Computed values

Pb₂HfSnO₆ [P4/mmm]; evGW0@r2SCAN; theoretical band gap: 2.68 eV
CaZrSiGeO₇ [P1]; HSE06; theoretical band gap: 6.47 eV
K₅AgO₂Se [P4/mmm], uniaxial strain ε = -2% along [001]; HSE06; theoretical band gap: 2.80 eV
Fe2AlB2 [Cmmm], +3.6% uniaxial strain along [100]; WC; theoretical band gap: 0.00 eV; vs measured: unstrained Fe2AlB2 (Cmmm): band gap 0 eV (metallic, no gap)